samarium(III) oxide in C2/m, no. 12 / Boltzmann equation in the hybrid HSE06 / mean width of the phonons, as a share of their frequency, at 300 K by the Boltzmann equation in HSE06: 8.54 %
ordered Mg0.25Hg0.75S in P-43m, no. 215 / r²SCAN+rVV10 / density: 6.32 g/cm³ / energy above competing phases: 54 meV/atom / cohesive energy: 2.60 eV/atom
Rb2HgAsBr6 in Fm-3m / r²SCAN+rVV10 / spin polarisation of the current, negative for the minority spin: 0.00 % / root-mean-square Fermi velocity: 7.40 10⁵ m/s / lowest plasma frequency of any direction: 2.81 eV / resistivity times mean free path: 47.4 10⁻¹⁶ Ω m² / resistivity times mean free path, along the best axis: 47.4 10⁻¹⁶ Ω m² / resistivity times mean free path, along the worst axis: 47.4 10⁻¹⁶ Ω m²
ordered Cd0.5Zn0.5Se in P-4m2, no. 115 / full matrix elements in PBEsol, on HSE06's bands / electron mobility from full matrix elements: 820 cm²/(V s) / hole mobility from full matrix elements: 65 cm²/(V s)
blue gold (In2Au) / r²SCAN / volume: 24 Å³/atom; vs expt.: volume = 22.91 Å³/atom (diffraction)
Fe7Ni5 in Cmmm / r²SCAN+DMFT at 600 K with a fixed double counting, paramagnetic, with an assumed rate for phonons / resistivity at 600 K by DMFT: 81 μΩ cm / paramagnet's Seebeck coefficient at 600 K by DMFT: 3 μV/K
Y2O2Se in P-3m1 / PBEsol, with HSE06's band energies / weighted electron mobility, the mobility times the density-of-states mass to the power 3/2: 51 cm²/(V s) / weighted hole mobility, the mobility times the density-of-states mass to the power 3/2: 30 cm²/(V s) / hole mobility in the basal plane, where the crystal is tetragonal, trigonal or hexagonal: 45 cm²/(V s) / electron mobility along c, where the crystal is tetragonal, trigonal or hexagonal: 46 cm²/(V s) / ambipolar mobility: 39.3 cm²/(V s)
AgYBaTe3 in Cmcm, no. 63 / an optimally tuned hybrid (PBE-based, with a spin-orbit correction) / computed excess of the least direct gap over the band gap, by the optimally tuned hybrid: 0.39 eV